Calculated properties

[r2SCAN+D3(BJ)] SnO2 (space group P-3m1): formation energy = -1.7 eV per atom [experiment: SnO2 (rutile, P42/mnm): formation enthalpy -138.8 kcal/mol, or -2.006 eV/atom]
[HLE17] C2H6Cl5TaTe (space group Cmc2_1), at 4 GPa (remark: doubtful): mean electron effective mass = 4.47 electron masses
[DFT-PBEsol] CaGaPb (space group P6_3/mmc): formation energy = -0.4 eV per atom
[TASK] SnGe3Se3Te (space group Amm2): calculated smallest direct gap = 0.640 eV
[DFT-PBEsol] chalcopyrite CdGeAs2: lattice constant a = 5.939 Å, lattice constant c = 11.33 Å, density = 5.565 g/cm³, mean distance to the nearest neighbour = 2.493 Å [experiment: a = 5.943, c = 11.217 Å (chalcopyrite, 298 K), density 5.6 g/cm³ (crystalline state)]
[r2SCAN+D3(BJ)] HfNF (space group R-3m): hole mass (harmonic mean over directions) = 1.364 m_e
[DFT (LDA)] MgTiFe4 (space group F-43m): longitudinal speed of sound in a polycrystal = 6.893 km/s, transverse speed of sound in a polycrystal = 3.805 km/s, elastic Debye temperature = 553.3 K
[DFT (r2SCAN)] BaCu2O2 (space group I41/amd), +1% biaxial strain in the (001) plane: volume = 17 Å³ per atom [experiment: unstrained BaCu2O2 (I41/amd): volume 16.48 Å³/atom (diffraction)]
[DFT (LDA)] Pd2Si (space group P6_3/mmc), at 20 GPa: density of states within about 0.2 eV of the Fermi level = 0.403 states/eV per atom
[vdW-DF-C09] Na2SiMoN4 (space group I-4), +4.5% biaxial strain in the (001) plane, other dimensions held: calculated band gap = 2.2 eV
[DFT (LDA)] Fe3CoPdCu (space group P3m1): volume = 11 Å³ per atom
[hybrid DFT (HSE06)] In5N2Sb3 (space group Imm2): calculated band gap = 0.0 eV